DFT results

1. BSe (R3̄m), sheet, number of layers: 2: HSE12 calculated bandgap 3.6 eV
2. CoSn, (10-10) film, slab thickness of about 10 Å: r2SCAN meta-GGA calculated bandgap 0.0 eV
3. Ca₂MgRh₃ (P6₃/mmc), (101̄0)-oriented surface, 4.7 Å thick film: HSE06 hybrid DFT calculated bandgap 0.0 eV
4. AuNi₆Zn₅ (P2/m), (001)-oriented surface, 6.2 Å thick film: BEEF-vdW calculated bandgap 0.0 eV
5. Cu₄LaO₄S₂Sb₃Se₂ (I4mm): HSE06 hybrid DFT calculated bandgap 1.0 eV
6. Cd2Zn2Hg2S3Se3 (Cm): SOGGA11-X calculated bandgap 3.0 eV
7. Ca4Pt2Pd (R-3m), (10-11) surface, 8.3 Å film: DFT-LDA calculated bandgap 0.0 eV
8. SeTe (P2₁2₁2₁), (001)-oriented surface, 11.0 Å thick film: TASK calculated bandgap 0.0 eV [measured: bulk Se0.5Te0.5 (alloy, P3121): optical gap = 0.75 eV (approximate, nominal composition, optical absorption)]
9. HfPd₄Pt₂Zr (P4/mmm): r2SCAN meta-GGA calculated bandgap 0.0 eV
10. Be₂P₂Ra (I4/mmm), (100)-oriented surface, 5.6 Å thick film: HISS calculated bandgap 0.6 eV
11. Au₂N₄SeTe (P1): evGW0@r²SCAN calculated bandgap 2.3 eV
12. Na3Bi (P-3c1), (0001) surface, 14.4 Å film: HSE06 hybrid DFT calculated bandgap 0.4 eV [measured: Na3Bi (P63/mmc): band gap = 0.3 eV (film, 2 layers, 5 K, scanning tunnelling spectroscopy)]